{"formula": "Pt2Mo-type VNi2", "sg": "Immm", "case": "(010) surface, 8.9 Å film", "xc": "DFT (PBE)", "WF [eV]": 4.5}
{"formula": "Mo4Nb3", "sg": "C2/m, No. 12", "case": "(001)-oriented surface, d_slab = 21.3 Å", "xc": "DFT-LDA", "WF [eV]": 3.4}
{"formula": "bismuth arsenide", "sg": "C2/m, No. 12", "case": "(100)-oriented surface, d_slab = 14.4 Å", "xc": "DFT (PBEsol)", "WF [eV]": 4.3}
{"formula": "4H-elemental silver", "case": "(0001)-oriented surface, d_slab = 11.7 Å", "xc": "r2SCAN+D3(BJ)", "WF [eV]": 4.4, "expt.": "Ag (Fm-3m): work function = 4.7 eV (clean surface)"}
{"formula": "B2 nickel monoaluminide", "sg": "Pm-3m, No. 221", "case": "(110)-oriented surface, d_slab = 4.1 Å", "xc": "r2SCAN meta-GGA", "WF [eV]": 4.9, "expt.": "work function = 4.8 eV (single crystal, (110) face)"}
{"formula": "Ru2Cu3Al5", "sg": "C2/m", "case": "(100) surface, 18.2 Å film", "xc": "DFT (PBEsol)", "WF [eV]": 4.6}
{"formula": "zirconium monogermanide", "sg": "Fm-3m, No. 225", "case": "(001)-oriented surface, d_slab = 16.2 Å", "xc": "DFT (PBE)", "WF [eV]": 4.3}
{"formula": "hexagonal rhodium monoboride", "case": "(10-10)-oriented surface, d_slab = 5.8 Å", "xc": "DFT (PBE)", "WF [eV]": 4.4}